{"compound": "stannite copper zinc silicon selenide", "method": "HSE06 hybrid DFT", "calculated smallest direct gap [eV]": 1.566, "observed": "Cu2ZnSiSe4 (wurtz-stannite, Pmn21): smallest direct gap 2.35 eV (300 K)"}
{"compound": "InGaTe3", "space_group": "Cmc21", "method": "HSE06+D3(BJ)", "calculated smallest direct gap [eV]": 1.098}
{"compound": "NaSe", "space_group": "C2/m", "method": "GLLB-SC", "calculated smallest direct gap [eV]": 2.117}
{"compound": "Al2 B1 Ga1 P4", "space_group": "R3m", "method": "DFT (PBEsol)", "calculated smallest direct gap [eV]": 0.981}
{"compound": "LiAlCl4 (lithium aluminium chloride)", "space_group": "I-4", "method": "HSE06 hybrid DFT", "calculated smallest direct gap [eV]": 7.496}
{"compound": "Na1 Rh1 S1 Se1", "space_group": "R3m", "method": "HSE06 hybrid DFT", "calculated smallest direct gap [eV]": 1.935}
{"compound": "α-germanium(II) telluride", "system": "uniaxial strain ε = +0.5% along [1-100]", "method": "HSE06 hybrid DFT", "calculated smallest direct gap [eV]": 1.024, "energy relative to the unstrained cell [meV/atom]": 0.143, "uniaxial stress, positive in tension [GPa]": 0.336}
{"compound": "ilmenite-type zinc metatitanate", "system": "uniaxial strain ε = +0.75% along [0001]", "method": "MS-B86bl", "calculated smallest direct gap [eV]": 3.322, "observed": "unstrained ZnTiO3 (R-3): band gap 3.1 eV"}
{"compound": "Al5C3N", "space_group": "P63mc", "system": "+3% biaxial strain in the (10-10) plane", "method": "HSE06 hybrid DFT", "calculated smallest direct gap [eV]": 2.411}
{"compound": "Cl6 Li2 Rb1 Y1", "space_group": "R-3", "system": "4 GPa", "method": "DFT (PBEsol)", "calculated smallest direct gap [eV]": 5.327}
{"compound": "YNbO4 (yttrium orthoniobate)", "space_group": "C2/m", "method": "HSE06 hybrid DFT", "calculated smallest direct gap [eV]": 5.446, "observed": "YNbO4 (monoclinic fergusonite, C2/c): band gap 4.56 eV (powder, 300 K, diffuse reflectance)"}
{"compound": "As1 F4 K1", "space_group": "C2", "system": "ε_biax = -0.75% in the (001) plane", "method": "GW (G0W0@r²SCAN)", "calculated smallest direct gap [eV]": 8.613}
{"compound": "LaYTa2O8", "space_group": "P2", "system": "+2.4% biaxial strain in the (001) plane", "method": "DD-RSH-CAM", "calculated smallest direct gap [eV]": 7.060}
{"compound": "As3 Ga4 In1 P2", "space_group": "I-4m2", "method": "DFT-LDA", "calculated smallest direct gap [eV]": 0.555}
{"compound": "F6 In2 Zr1", "space_group": "C2/m", "system": "+2% uniaxial deformation along [100], cell otherwise fixed", "method": "HISS", "calculated smallest direct gap [eV]": 4.131}
{"compound": "HfS (hafnium monosulfide)", "space_group": "I41md", "system": "ε_biax = -1% in the (001) plane", "method": "HISS", "calculated smallest direct gap [eV]": 0.630, "energy relative to the unstrained cell [meV/atom]": 3.842, "mean in-plane stress, positive in tension [GPa]": -3.682}
{"compound": "In1 O3 Sc1", "space_group": "Imma", "method": "GW (G0W0@r²SCAN)", "calculated smallest direct gap [eV]": 2.844}
{"compound": "10H-carborundum", "space_group": "P3m1", "system": "uniaxial strain ε = +1% along [0001]", "method": "PBE0-1/3", "calculated smallest direct gap [eV]": 5.501, "observed": "unstrained SiC (3C, F-43m): smallest direct gap 6.0 eV (298 K)"}
{"compound": "Al2 In1 N3", "space_group": "Cmc21", "method": "HSE06 hybrid DFT", "calculated smallest direct gap [eV]": 3.521}
{"compound": "KZnAs", "space_group": "P-6m2", "method": "r2SCAN meta-GGA", "calculated smallest direct gap [eV]": 0.829}
{"compound": "ordered Ge0.5Si0.5O2", "space_group": "I41md", "system": "uniaxial strain ε = +1% along [110]", "method": "evGW@r²SCAN", "calculated smallest direct gap [eV]": 6.680}
{"compound": "Al6Si5", "space_group": "R-3c", "system": "-1.6% biaxial strain in the (0001) plane", "method": "r2SCAN meta-GGA", "calculated smallest direct gap [eV]": 0.976}
{"compound": "GaPO4 (gallium(III) phosphate)", "space_group": "Cmcm", "system": "in the unit cell of GaVO4", "method": "LC-ωPBE", "calculated smallest direct gap [eV]": 10.14, "observed": "unstrained GaPO4 (P3121): band gap 7.1 eV"}
{"compound": "Cs1 Hg2 Rb1 S4 Tl2", "space_group": "P2", "system": "ε_biax = +1% in the (001) plane", "method": "Hartree-Fock", "calculated smallest direct gap [eV]": 7.238}